DFT results

HfW2MoN4 in P-3m1, +2.4% biaxial strain in the (11-20) plane | PET-MAD-S 1.6 (machine-learned potential) | energy relative to the unstrained cell 21.74 meV/atom | mean in-plane stress, positive in tension 14.08 GPa
CrNO4 in #63 | SevenNet-0 (machine-learned potential) (remark: doubtful: it relaxed to a cell whose proportions differ from the given one's by over 8%) | bulk modulus 49 GPa
Pb2F2ClBr in P4mm, -1.5% uniaxial strain along [100] | DFT (r2SCAN) | mean electronic relative permittivity 4.420 | long-wavelength refractive index (mean over directions) 2.102
LaYMn2O6 in #164 | SevenNet-l3i5 (machine-learned potential) | shear modulus (Hill average) 56.26 GPa | Young's modulus (Hill average) 149.3 GPa | elastic constant C11 198.2 GPa | elastic constant C12 103.6 GPa | elastic constant C13 117.5 GPa | elastic constant C33 225.0 GPa
Ag5CuSn2 in #25 | DFT-PBE (remark: doubtful: it includes the strain energy of another functional's geometry) | energy of formation 0.0 eV/atom
wurtzite aluminum nitride in #186, +0.8% uniaxial strain along [11-20] | PET-OMAD-S (machine-learned potential) | energy relative to the unstrained cell 0.653 meV/atom | uniaxial stress, positive in tension 2.461 GPa
KLaHfFeO6 in F-43m | vdW-DF-C09 | net moment 0.2 μB/atom
BaSrZrTiO6 in Pmmm | rigid-ion Morse (force field) | volume 13 Å³/atom
Ba3HfTi2O9 in Pmm2, -1.2% biaxial strain in the (100) plane | DFT-PBE | energy relative to the unstrained cell 3.650 meV/atom | mean in-plane stress, positive in tension -3.352 GPa
NaLiTaO2 in #8 | DFT-PBE | mean distance from the Ta site to its 6 nearest neighbours 2.216 Å
VFe2P2 in #57 | DFT-PBE | lattice constant a 6.766 Å | lattice constant b 6.760 Å | lattice constant c 4.960 Å
BaIn in #221 | vdW-DF-cx (remark: without LO-TO splitting) | top optical phonon 97 cm-1
FePt2Ni9 in P4/mmm, +2% uniaxial strain along [001], other dimensions held | DFT-PBEsol | net moment 0.8 μB/atom
TaMo in Pm-3m, +1% biaxial strain in the (111) plane | DFT-PBE | density of states within about 0.2 eV of the Fermi level 0.643 states/eV per atom | mean Fermi velocity 7.379 10⁵ m/s | energy relative to the unstrained cell 2.805 meV/atom | mean in-plane stress, positive in tension 2.862 GPa
HfZrTi2Si4 in #6 | DFT-PBE | volume 16 Å³/atom
Ge2SiN4 in #9, -3% uniaxial strain along [010] | DFT (r2SCAN) | lowest optical phonon at the zone centre (negative if imaginary) 170.9 cm⁻¹ | mean electronic relative permittivity 4.940 | long-wavelength refractive index (mean over directions) 2.223
PbAl2SnO6 in P-3m1, on the lattice of PbAl2TiO6 | DFT-PBE | mean distance to the nearest neighbour 1.912 Å | mean distance from the Sn site to its 8 nearest neighbours 2.195 Å
HfTiGe2O8 in Pm | PW91 (remark: doubtful) | hole mass (harmonic mean over directions) 3.321 m_e
La2Au4AgPb in #166, -1% biaxial strain in the (10-10) plane | DFT-PBE | lattice constant a 5.177 Å | lattice constant c 24.98 Å | density 12.01 g/cm³ | mean distance to the nearest neighbour 3.049 Å | shortest distance from Ag to its first shell of neighbours 2.987 Å | longest distance from Ag to its first shell of neighbours 3.241 Å
rutile germanium dioxide in #136 | DFT-PBEsol | computed smallest direct gap 1.574 eV; vs expt.: band gap 4.68 eV (rutile)
PbSi4C5 in #160, +1% uniaxial strain along [0001] | PET-OMat-S (machine-learned potential) | energy relative to the unstrained cell 1.496 meV/atom | uniaxial stress, positive in tension 3.996 GPa
YInGa2Al2P6 in #8, -2.4% biaxial strain in the (010) plane | DFT-PBEsol | volume 22 Å³/atom
TiNbNO3 in #4, on the lattice of ZrNbNO3 | DFT-PBEsol | static permittivity 30
FeRuCo6Si8 in #146 | DFT-PBE | computed band gap 0.0 eV
GeC2O6 in C2 | DFT-PBE | mean distance from the C site to its 4 nearest neighbours 1.404 Å
Cs2CuInBr6 in Fm-3m, at 1.5 GPa | DFT-PBEsol | volume 29 Å³/atom
NbWS2Se2, 2D sheet, +0.75% biaxial strain in its plane | r²SCAN+rVV10 (remark: doubtful) | work function 5.9 eV
zirconium ditelluride in #164, +2% biaxial strain in the (0001) plane, other dimensions held | PBE+D3(BJ) | lowest optical phonon at the zone centre (negative if imaginary) 100.7 cm⁻¹
1T-HfS2 in P-3m1, -1% biaxial strain in the (0001) plane | DFT (LDA) (remark: without LO-TO splitting) | top optical phonon 340 cm-1; vs expt.: unstrained HfS2 (1T, P-3m1): highest zone-centre phonon 340.2 cm⁻¹ (300 K, Raman scattering)
Ba3TaTi2O9 in #123, +3.38% shear strain between [100] and [001] | DFT-PBE | energy relative to the unstrained cell 4.834 meV/atom | shear stress 3.424 GPa
HfRuCrN3 in #107 | DFT-PBEsol | density 10.40 g/cm³ | mean distance to the nearest neighbour 2.061 Å | lattice constant a 3.051 Å | lattice constant c 12.82 Å | mean distance from the Cr site to its first shell of neighbours 1.908 Å
ilmenite-type manganese metastannate in #148 | DFT-PBE | volume 12 Å³/atom; vs expt.: volume 12.02 Å³/atom (diffraction)